DFT results

- YCuSi [P4/nmm], at 6 GPa: PET-OMat-S (machine-learned potential) cell volume per atom 17 Å³ per atom; vs expt.: YCuSi (P63/mmc) at ambient pressure: volume 18.49 Å³/atom (diffraction)
- NaLi3ZrSe2S2 [Cmm2]: PET-MAD-S 1.6+D3(BJ) (machine-learned potential) cell volume per atom 25 Å³ per atom
- Mg4PdPt2 [R-3m]: HSE cell volume per atom 18 Å³ per atom
- PbSn2Se3 [Immm]: r²SCAN cell volume per atom 28 Å³ per atom
- Nb5Se2 [I4/mmm]: HSE06+D3(BJ) cell volume per atom 17 Å³ per atom
- ordered AgSn0.5Ge0.5SiP3 [P1], P1 ordering, 50% unlike pairs: PET-MAD-S 1.6 (machine-learned potential) cell volume per atom 21 Å³ per atom
- Gd3Sn7 [Cmmm]: r²SCAN cell volume per atom 26 Å³ per atom; vs expt.: volume 25.91 Å³/atom (diffraction)
- La5LuAs6 [C2/m]: SevenNet-0 (machine-learned potential) cell volume per atom 28 Å³ per atom
- ordered Ti2Ru3BiSb0.5As0.5 [Cm], -1% biaxial strain parallel to (001): GGA-PBEsol cell volume per atom 16 Å³ per atom
- ordered Hf0.25Ti0.25Zr0.5Se2 [C2]: r2SCAN+D3(BJ) cell volume per atom 25 Å³ per atom
- NbMoCo [Cm], at 2.5 GPa: r2SCAN+rVV10 cell volume per atom 14 Å³ per atom
- Pt5Au [P4/mmm]: MS-B86bl cell volume per atom 15 Å³ per atom
- NiAs-type PtSn [P63/mmc]: BEEF-vdW cell volume per atom 21 Å³ per atom; vs expt.: volume 19.78 Å³/atom (diffraction)
- Pd4CuIn5 [P3m1], +2% biaxial strain parallel to (0001): GGA-PBEsol cell volume per atom 18 Å³ per atom
- CuAlS2 [R3m]: r²SCAN cell volume per atom 18 Å³ per atom; vs expt.: CuAlS2 (I-42d): volume 18.38 Å³/atom (diffraction)
- Ba2PdHg3Ga4 [P-4m2]: GGA-PBEsol cell volume per atom 24 Å³ per atom